Computed values

triclinic ordered AgBSe0.5S1.5 (space group P1)
functional: PBEsol
cell volume per atom: 19.7 Å³ per atom

alpha-Hf
functional: HSEsol
cell volume per atom: 22.1 Å³ per atom
expt.: volume 22.38 Å³/atom (diffraction)

trigonal IrLiK2H6 (space group P-3m1)
functional: MACE-MPA-0 (machine-learned potential)
cell volume per atom: 14.0 Å³ per atom

rhombohedral Ge3Si11 (space group R3m), ε_[1-100] = +0.8%, uniaxial
functional: GFN1-xTB (tight binding)
cell volume per atom: 22.5 Å³ per atom

trigonal Pd9FeHf2 (space group P-3m1)
functional: HSE06
remark: not the ground state
cell volume per atom: 15.4 Å³ per atom

orthorhombic Mo2W3Ta (space group Cmm2)
functional: HSE06
cell volume per atom: 16.0 Å³ per atom

orthorhombic Co3Al3Ta2 (space group C222)
functional: PBEsol
cell volume per atom: 13.5 Å³ per atom

monoclinic SnGe5P6 (space group Cm)
functional: r2SCAN+D3(BJ)
cell volume per atom: 22.5 Å³ per atom